Calculated properties

r²SCAN+rVV10 gives InRbO2 (space group No. 166) a shear modulus of elasticity of 53 GPa and a Young's modulus of 137 GPa.
r²SCAN predicts that GaK3O3 (space group No. 12) has a net magnetic moment μ of 0.00 Bohr magnetons per atom.
r²SCAN gives the (221) surface of Ta3Al2N (space group P4132) a surface energy σ of 2.32 J/m².
r²SCAN predicts that the (100) surface of V3Si (space group No. 86) has a surface energy σ of 2.51 J/m².
r²SCAN gives Y6In3O (space group Cmc21) a maximum magnetic moment on an individual atom of 0.19 Bohr magnetons, a saturation magnetization of 0.00 T, an unsigned degree of spin polarisation at E_F of 0.00 % and a ferromagnetic stabilization energy relative to the lowest competing magnetic order of -5 meV per magnetic atom.
r²SCAN gives a neutral Ge monovacancy in alpha-quartz GeO2 (space group No. 152) (Ge-rich conditions) an E_form of 10.58 eV.
In experiments on MgSO4·H2O (C2/c), the volume is 9.88 Å³/atom (diffraction). r²SCAN+rVV10 predicts that kieserite (MgSO4·H2O) has a volume per atom of 9.7 Å3/atom.
r²SCAN predicts that Ni6Fe5Ge (space group No. 71) has a net magnetic moment μ of 1.50 Bohr magnetons per atom.
r²SCAN gives the (110) surface of ZnZr (space group No. 221) (remark: on (110), next to Zr) a r2SCAN E_act for NH3_ads dissociation of 0.76 eV and a r2SCAN TS energy for NH3 dissociation relative to the gas-phase molecule and clean surface of -0.377 eV.
r²SCAN predicts that RuCaSi2 (space group No. 11) has a compression modulus of 116 GPa.
r²SCAN+rVV10 predicts that K3SiNO3F6 (space group No. 194) has a depth of the hole polaron level of 1.98 eV and an energy gain upon hole self-trapping of 0.89 eV.
r²SCAN predicts that Pt3Sc4Li (space group No. 139) has a volumetric mass density of 8.99 g/cm3, a signed distance to the hull of all other phases (positive above) of 1 meV atom⁻¹, a cohesion energy of 5.42 eV/atom and a DOS at E_F of 0.46 per eV per atom.
HSE06 gives TaNbO4 (space group C2/m) a volume per atom of 13.5 Å3/atom.
r²SCAN gives Rh3La (space group No. 221) a volumetric mass density of 10.70 g/cm3, a signed distance to the hull of all other phases (positive above) of 198 meV atom⁻¹, a cohesion energy of 5.42 eV/atom and a DOS at E_F of 0.72 per eV per atom.
Experimentally, BiS2 (C2/m) has an optical gap of 1.1 eV (at an unstated temperature, by UV-Vis-NIR spectroscopy). HSE06 predicts that BiS2 (space group No. 12) has a theoretical min. direct gap of 1.90 eV and a theoretical SOC-corrected band gap of 1.19 eV.
r²SCAN gives ordered Hf0.5Zr0.5Os (space group No. 225) a compression modulus of 228 GPa.
Measurements on Ca5Si3 (I4/mcm) find a volume of 27.13 Å³/atom (diffraction). PBEsol predicts that Ca5Si3 (space group No. 140) has a volume per atom of 26.0 Å3/atom.
Measurements on TeO2 (P41212) find a formation enthalpy of -322.4 kJ/mol (298 K). r²SCAN predicts that gamma-TeO2 (space group No. 19) has an enthalpy of formation of -1.06 eV/atom.
r²SCAN gives SrZr2N3 (space group Pnma) a net magnetic moment μ of 0.00 Bohr magnetons per atom.
In experiments on MgB2 (P6/mmm), the formation enthalpy is -51.5 kJ/mol, or -0.178 eV/atom (calorimetry). r²SCAN+rVV10 predicts that AlB2-type MgB2 (space group No. 191) has an enthalpy of formation of -0.19 eV/atom.
r²SCAN gives Sn6Mn6Dy (space group No. 191) an enthalpy of formation of -0.19 eV/atom.
r²SCAN predicts that a Cl interstitial in TiZrN (space group No. 59) has a binding energy E_b of one inserted Cl atom of 0.89 eV, an effective volume of one added chlorine atom of 13.2 Å3 and a change in total magnetic moment of the cell on adding one Cl atom of 0.00 Bohr magnetons.
r²SCAN+rVV10 gives Au2SrSiSe4 (space group No. 20) a volume per atom of 25.2 Å3/atom.
In the lab, In2Ba3O6 (I4/mmm) shows a band gap of 2.8 eV (tetragonal, powder). HSE06 with spin-orbit coupling gives In2Ba3O6 (space group No. 139) a theoretical bandgap energy of 2.10 eV.
r²SCAN predicts that Y3MoP4O16 (space group No. 1) (remark: the magnetic order is undecided) has a maximum magnetic moment on an individual atom of 1.64 Bohr magnetons, a saturation magnetization of 0.13 T and a ferromagnetic stabilization energy relative to the lowest competing magnetic order of -1 meV per magnetic atom.
the study of doping limits (r²SCAN, against HSE06's band edges) gives SrAl2Sb2O7 (space group R-3) an n-type doping limit below the conduction band minimum of 0.55 eV.
r²SCAN with independent particles and HSE06's gap predicts that Ca3TeO6 (space group No. 14) (gap: HSE06, wavelength: 589, thickness: 500) has a spread of the absorption onset energy E_onset between polarisations of 0.06 eV, an absorption coefficient at 589 nm of 0.00 per μm, a theoretical maximum solar cell efficiency for a film 500 nm thick of 0.0 %, an ion-clamped dielectric constant within the independent-particle approximation (IPA) of 3.30 and an Abbe number of 50.7.
r²SCAN+rVV10 predicts that CaSiF6 (space group R-3) has a net magnetic moment μ of 0.00 Bohr magnetons per atom.
r²SCAN predicts that RuSb3 (space group Im-3) has a volume per atom of 25.4 Å3/atom.
G0W0 from r²SCAN predicts that zircon-type VLuO4 (space group No. 141) has a theoretical minimum direct gap minus fundamental gap from G0W0, excluding exciton binding of 0.00 eV.
Measurements on HfSiO4 (amorphous) find a band gap of 6.0 eV. r²SCAN gives HfSiO4 (space group I41/amd) (no spin) a theoretical bandgap energy of 5.96 eV.
r²SCAN gives CuPdGe24Si32P6 (space group No. 1) a volume per atom of 20.7 Å3/atom.